Simulation summary

Task: estimate the DFT-r2SCAN result for D019 Mn3Ge.
Answer: highest magnetic moment on any atom 3.67 μ_B, volume magnetization μ_0M 0.56 T, magnitude of the spin polarization at the Fermi level 27 % and energy gain of the FM state over the most stable alternative spin configuration -88 meV per magnetic atom
As measured, it has an ordered moment of 2.5 μB (for Mn, roughly, at 100 K, by neutron diffraction, on a powder). As measured, Mn3Ge (D0_22, I4/mmm) has a saturation magnetisation of 0.09 T (298 K).

Q: What does DFT-r2SCAN give for Au4Ti5 [#139]?
A: The highest magnetic moment on any atom is 1.32 μ_B, the volume magnetization μ_0M is 0.00 T, the magnitude of the spin polarization at the Fermi level is 0.00 % and the energy gain of the FM state over the most stable alternative spin configuration is -169 meV per magnetic atom.

Task: estimate the DFT-r2SCAN result for Cr2Ti [#129].
Answer: highest magnetic moment on any atom 2.52 μ_B, volume magnetization μ_0M 0.00 T and magnitude of the spin polarization at the Fermi level 0.00 %

Q: What does r2SCAN+rVV10 give for VAlLi3S4 [#11]?
A: The highest magnetic moment on any atom is 2.44 μ_B, the volume magnetization μ_0M is 0.00 T and the energy gain of the FM state over the most stable alternative spin configuration is -26 meV per magnetic atom.

Q: What does DFT-r2SCAN give for Fe2Pt4Si [P4/mmm]?
A: The highest magnetic moment on any atom is 3.38 μ_B, the volume magnetization μ_0M is 0.82 T, the magnitude of the spin polarization at the Fermi level is 35 % and the energy gain of the FM state over the most stable alternative spin configuration is 25 meV per magnetic atom.

Q: What does DFT-r2SCAN give for CsIr3O6 [P-31m] (remark: the magnetic order is undecided)?
A: The highest magnetic moment on any atom is 0.11 μ_B, the volume magnetization μ_0M is 0.04 T, the magnitude of the spin polarization at the Fermi level is 33 % and the energy gain of the FM state over the most stable alternative spin configuration is 0.0 meV per magnetic atom.

Q: What does DFT-r2SCAN give for VGd4O4Se3 [#10]?
A: The highest magnetic moment on any atom is 6.84 μ_B, the volume magnetization μ_0M is 0.00 T and the energy gain of the FM state over the most stable alternative spin configuration is -21 meV per magnetic atom.

Q: What does r2SCAN+U give for Ti2NiO5 [#63]?
A: The highest magnetic moment on any atom is 1.68 μ_B, the volume magnetization μ_0M is 0.00 T and the energy gain of the FM state over the most stable alternative spin configuration is -2 meV per magnetic atom.

Task: estimate the DFT-r2SCAN result for NiMgLi8 [#129].
Answer: highest magnetic moment on any atom 0.38 μ_B, volume magnetization μ_0M 0.00 T, magnitude of the spin polarization at the Fermi level 0.00 % and energy gain of the FM state over the most stable alternative spin configuration -5 meV per magnetic atom

Q: What does r2SCAN+U give for VSr2O4 [#139]?
A: The highest magnetic moment on any atom is 0.77 μ_B, the volume magnetization μ_0M is 0.00 T and the energy gain of the FM state over the most stable alternative spin configuration is -9 meV per magnetic atom.

Q: What does DFT-r2SCAN give for BaRuO4 [P21/c]?
A: The highest magnetic moment on any atom is 0.79 μ_B, the volume magnetization μ_0M is 0.00 T and the energy gain of the FM state over the most stable alternative spin configuration is -5 meV per magnetic atom.

Task: estimate the DFT-r2SCAN result for Sn3Sc2Ca3 [#193].
Answer: highest magnetic moment on any atom 0.01 μ_B, volume magnetization μ_0M 0.01 T and magnitude of the spin polarization at the Fermi level 13 %